orthorhombic barium titanate (C222₁), (001) in-plane biaxial strain of +1.6% by PET-OMAD-S+D3(BJ) (machine-learned potential) → cell volume per atom 13 Å³/atom [expt.: unstrained BaTiO3 (R3m): volume = 12.84 Å³/atom (diffraction)]
orthorhombic NbWMo₂S₈ (Pmm2) by DFT-LDA (remark: doubtful) → D(E) averaged from about 0.4 eV below to about 0.4 eV above E_F 0.241 states/eV per atom
hexagonal TiMoN₂ (P6̄m2), +2.4% [11̄00] uniaxial strain, lateral dimensions fixed by DFT (PBEsol) → D(E) averaged from about 0.2 eV below to about 0.2 eV above E_F 0.630 states/eV per atom, ⟨v_F⟩ 2.602 10⁵ m/s
triclinic YTaBr₂Cl₆ (P1), under uniaxial strain of -0.5% in the [001] direction by DFT (PBE) → electron band mass 2.15 m0
Sr2ZrSnO6 (Pmm2), on the lattice of Ca2ZrSnO6 by HSE06@PBE → theoretical direct band gap 4.988 eV
silicon-I by rVV10 → arithmetic mean of the Voigt and Reuss shear moduli 62.86 GPa, modulus of elasticity (Hill average) 152.0 GPa, elastic stiffness constant C11 151.1 GPa, elastic stiffness constant C12 54.92 GPa, elastic stiffness constant C44 75.23 GPa [expt.: shear modulus = 65.97 GPa (298 K, quasi-isotropic), Young's modulus = 160 GPa (roughly), C11 = 167.4 GPa (single crystal, 298 K), C12 = 63.9 GPa (diamond cubic, single crystal, 300 K, picosecond acoustics phonon imaging), C44 = 80.36 GPa]
tetragonal K₂PtH₄ (I4/mmm), -2.4% [100] uniaxial strain, lateral dimensions fixed by DFT (PBE) → theoretical electronic band gap 2.6 eV
rhombohedral YNbCS (R3m) by PET-MAD-S 1.6 (machine-learned potential) → cell volume per atom 16 Å³/atom
rhombohedral ZrWSiN (R3m) by DFT-LDA (remark: without LO-TO splitting) → highest Γ-point phonon frequency 583 cm-1
monoclinic PdNi₃SiGe₃ (Pm), under uniaxial strain of +2.4% in the [100] direction by DFT-LDA → D(E) averaged from about 0.2 eV below to about 0.2 eV above E_F 0.313 states/eV per atom, applied uniaxial stress (σ > 0 for tension) 3.451 GPa
Ni2CuInSb (P3m1) by MACE-MPA-0 (machine-learned potential) (remark: without LO-TO splitting) → highest Γ-point phonon frequency 229 cm-1
tetragonal GeZrO₄ (P4̄m2) by HSE06@PBE → theoretical direct band gap 2.533 eV
orthorhombic TaTiO₄ (Pmmm) by DFT (PBEsol) (remark: doubtful) → ΔH_f -2.9 eV/atom
monoclinic FeNiB₂ (P2₁/m), under uniaxial strain of +0.8% in the [001] direction by DFT (PBEsol) → lattice parameter along the a axis 3.916 Å, lattice parameter b 3.005 Å, lattice parameter c 5.241 Å, ρ 7.334 g/cm^3, mean nearest-neighbor separation 1.945 Å, shortest Fe–neighbor distance in the first coordination shell 2.080 Å
orthorhombic SrTaNO₂ (Ama2) by HSE06+D3(BJ) → theoretical electronic band gap 2.2 eV [expt.: SrTaNO2 (I4/mcm): optical gap = 2.1 eV (powder, diffuse reflectance onset)]
rhombohedral niobium dioxide (R3̄m) by PBE+D3(BJ) → D(E) averaged from about 0.2 eV below to about 0.2 eV above E_F 0.858 states/eV per atom, ⟨v_F⟩ 2.653 10⁵ m/s
rhombohedral Ga₂Al₃As₄Sb (R3m), (101̄0) in-plane biaxial strain of +1.2% by DFT (PBE) → lattice parameter c 51.24 Å, ρ 4.204 g/cm^3, mean nearest-neighbor separation 2.519 Å, shortest Ga–neighbor distance in the first coordination shell 2.511 Å, d_max from Ga to its first coordination shell 2.535 Å, ε_⊥ (normal to the (101̄0) plane) -0.699 %
rhombohedral Mg₃ZnO₄ (R3̄m) by SevenNet-0 (machine-learned potential) → cell volume per atom 10 Å³/atom
trigonal In₄Se₃S (P3m1) by rev-vdW-DF2 → cell volume per atom 29 Å³/atom
SnGeO4 (P21/c), +0.5% biaxial strain in the (001) plane by rigid-ion Morse (force field) → cell volume per atom 11 Å³/atom
YLuRu6C4 (P6/mmm), +1.5% biaxial strain in the (0001) plane by r2SCAN meta-GGA → lattice parameter along the a axis 5.530 Å, lattice parameter c 5.760 Å, ρ 9.998 g/cm^3, mean nearest-neighbor separation 2.268 Å, shortest Ru–neighbor distance in the first coordination shell 2.142 Å, d_max from Ru to its first coordination shell 2.157 Å
ZrPdTe4 (P2/m) by WC → D(E) averaged from about 0.2 eV below to about 0.2 eV above E_F 0.556 states/eV per atom
tetragonal Fe₂Co₂N (P4/mmm) by DFT (PBEsol) → D(E) averaged from about 0.2 eV below to about 0.2 eV above E_F 0.913 states/eV per atom, spin polarization near E_F -44.70 %, largest on-site spin moment 2.324 Bohr magnetons
cubic Na₂Cd₃Te₄ (P4̄3m), constrained to the Na₂Mg₃Te₄ lattice by PET-OMAD-S (machine-learned potential) → softest optical mode frequency at q = 0 (negative if unstable) 35.49 cm-1